formula  symmetry  case  functional  remark  result  lab value
tetragonal Ga2SbP  #115  -  PBE  -  cell volume per atom 25.2 Å³ per atom  -
tetragonal Al2YLaO6  #121  -  PBEsol  -  CBM effective mass 0.63 mₑ  -
YAlInN3  P3m1  (11-20) surface, 9.7 Å film  r2SCAN  -  ionization energy 3.86 eV  -
tetragonal GeC3  #115  neutral C vacancy (next to 2 C), 32-atom simulation cell  r2SCAN  doubtful  net spin magnetic moment per cell 1.914 μB  -
TaW  -  (010) film, about 12 Å thick ({110} on the underlying cubic axes), with Nb for the outermost Ta  LDA  -  density of states N(E) averaged over approximately E_F ± 0.2 eV 0.798 states/eV per atom  -
B2 CsCl(110) surface  -  film 14.1 angstroms in thickness  r2SCAN  -  theoretical VBM–CBM gap 5.16 eV  bulk CsCl (Pm-3m): band gap = 8.3 eV
orthorhombic Ga3AlAs3Sb  #25  -  PET-MAD-S 1.6 (machine-learned potential)  -  formation enthalpy -0.42 eV/atom  -
NbSiC2  P63mc  -  LDA  -  formation enthalpy 0.14 eV/atom  -
orthorhombic Sn3Se2Te(100) surface  #71  film 6.5 angstroms in thickness  r2SCAN  -  γ_surf 0.44 J/m^2  -
orthorhombic Cu3AsS4  #31  Se-on-S substitution (site 2 of 3), substituted fraction x = 1/16  HSE06  -  theoretical largest energy gap near the Fermi level 1.181 eV; theoretical highest occupied to lowest unoccupied eigenvalue gap 0.641 eV  undoped Cu3AsS4 (Pmn21): band gap = 1.24 eV
tetragonal NbTiHf2O8  #119  -  PBEsol  doubtful: it includes the strain energy of another functional's geometry  HfNbO4–HfTiO4 mixing energy (I41/amd endmembers as reference) -20.04 meV/atom  -
trigonal Mo2S2SeTe  #156  neutral Mo-on-Te antisite, 24-atom simulation cell  PBEsol  -  net spin magnetic moment per cell 1.999 μB; largest local spin magnetic moment μ_spin 1.469 μB  -
VNbTa2TeSe7  -  2D slab  HSE06  -  magnetic moment 0.20 μB/atom  -
ZrTiSn2S8  -  sheet  LAK  doubtful: it includes the strain energy of another functional's geometry  formation enthalpy -0.99 eV/atom  -
rhombohedral ScF3  #167  -  LDA  doubtful  formation enthalpy -4.17 eV/atom  ScF3 (Pm-3m): formation enthalpy = -389.4 kcal/mol (298 K)
rhombohedral GaBNSb  #160  Zn-on-B substitution, substituted fraction x = 1/7  rev-vdW-DF2  -  density of states N(E) averaged over approximately E_F ± 0.4 eV 0.175 states/eV per atom  -